With SevenNet-l3i5 (machine-learned potential), we obtain for CrSbZr (Pnma, no. 62) (uniaxial strain ∥ [010]: +1.6%) a volume per atom of 19.3 Å^3/atom. Calculations on BIn3N3P (Cm, no. 8) with r²SCAN yield a volume per atom of 15.3 Å^3/atom. Calculations on C3Ge3Si4 (R3m, no. 160) (at 3 GPa) with r²SCAN yield a volume per atom of 14.6 Å^3/atom. With r2SCAN+D3(BJ), we obtain for BrSbTe (P3m1, no. 156) a median ħω of optical transitions of 3.370 eV. Calculations on rock salt hafnium nitride with r²SCAN (remark: doubtful) yield a total energy with respect to the P63/mmc structure of -19.63 meV per atom. With PBEsol+D3, we obtain for Hg2SSe (R3m, no. 160) (ordering with R3m symmetry, 25% of pairs unlike) a calculated band gap of 0.00 eV. Calculations on In5Al3P4Sb4 (R3m) (+1.6% biaxial strain in the (0001) plane, other dimensions held) with GGA-PBEsol yield a strain energy per atom of 5.758 meV per atom and a direction-averaged in-plane stress σip (positive for tension) of 2.003 GPa. Calculations on CuGe2MnSr (I-4m2, no. 119) (uniaxial strain ∥ [001]: +1%) with MACE-MPA-0 (machine-learned potential) yield a volume per atom of 19.6 Å^3/atom. With PET-MAD-S 1.6 (machine-learned potential), we obtain for In6ScY (P4/mmm, no. 123) (remark: without LO-TO splitting) a highest Γ-point phonon frequency of 178 cm⁻¹. Calculations on Yb3Ag2HgGe3 (Amm2) with HSE12s yield a calculated band gap of 0.00 eV. Calculations on GaLiNiRu (F-43m, no. 216) with PET-OMat-S (machine-learned potential) yield a bulk modulus B0 of 141 GPa. With rev-vdW-DF2, we obtain for AlPt2Ti (P4/mmm, no. 123) (-1% (001) biaxial strain) a volume per atom of 14.7 Å^3/atom. Calculations on Pb4Se3SrTe2 (Cm, no. 8) (constrained to the CaPb4Te2Se3 lattice) with HSE yield a calculated smallest valence-to-conduction band gap at the same k-point of 1.548 eV. Calculations on wurtzite indium antimonide with r²SCAN (remark: without LO-TO splitting) yield a highest Γ-point phonon frequency of 176 cm⁻¹. As measured, InSb (zinc blende, F-43m) has a highest zone-centre phonon of 180 cm⁻¹ (Raman spectroscopy). Calculations on W2MoSiC4 (P3m1) (P3m1 order with 10% unlike pairs) with HSE yield a calculated band gap of 0.00 eV. With GGA-PBEsol, we obtain for B2 plutonium monoselenide a bulk modulus B0 of 83 GPa. As measured, PuSe (Fm-3m) has a bulk modulus of 98 GPa. Calculations on ilmenite-type nickel titanate (at 8 GPa) with GGA-PBEsol yield a volume per atom of 9.5 Å^3/atom. In the lab, NiTiO3 (R-3) at ambient pressure shows a volume of 10.08 Å³/atom (diffraction). Calculations on O6PbPdSe2 (C2/c, no. 15) with DD-RSH-CAM yield a calculated band gap of 4.54 eV. Calculations on CdMg3N2O (P4/mmm, no. 123) with CHGNet 0.3.0 (machine-learned potential) yield a bulk modulus B0 of 107 GPa. With r²SCAN, we obtain for C2TaTi3Tl2 (P3m1, no. 156) a density of states N(E) averaged over approximately EF ± 0.2 eV of 0.365 states/eV per atom. Calculations on CoNb2NiSi4 (Pm, no. 6) with HSE yield a calculated band gap of 0.00 eV. With optB88-vdW, we obtain for Ba3Mg2Cu2As4 (P-3m1) (remark: doubtful: the gap is so narrow that the bands may be inverted) an electron effective mass m* of 0.63 m0. Calculations on ZnBi2O4 (C2/m) with GGA-PBEsol (remark: without LO-TO splitting) yield a highest Γ-point phonon frequency of 603 cm⁻¹. Calculations on Nb6NiPt (Pm-3, no. 200) with SG4 yield a volume per atom of 16.4 Å^3/atom. With GGA-PBEsol, we obtain for CoN5Zr4 (I4/m, no. 87) (remark: not the ground state) a lowest zone-centre optic mode frequency (negative when imaginary) of -66.82 cm⁻¹. With PET-MAD-S 1.6 (machine-learned potential), we obtain for Ag6GaHg (P4/mmm, no. 123) a lowest zone-centre optic mode frequency (negative when imaginary) of 61.53 cm⁻¹. Calculations on OZr3 (P6322, no. 182) with r2SCAN+rVV10 yield a formation enthalpy of -1.56 eV/atom. Calculations on Al4CuO8Zn (F-43m, no. 216) (at 8 GPa) with GGA-PBEsol yield a volume per atom of 9.1 Å^3/atom. Calculations on S9Sb2Si3 (P63/m, no. 176) (+1% (0001) biaxial strain) with r2SCAN+D3(BJ) yield an electron effective mass m* of 0.82 m0. With r2SCAN+rVV10, we obtain for O8Ta2TiY (P2, no. 3) a total magnetic moment per atom of 0.08 Bohr magnetons per atom. Calculations on AlLaO (P4/nmm, no. 129) with rSCAN yield a density of states N(E) averaged over approximately EF ± 0.2 eV of 0.501 states/eV per atom. Calculations on Pt4S10Sn (C2/m, no. 12) (at 6 GPa) with LDA yield a calculated band gap of 0.00 eV.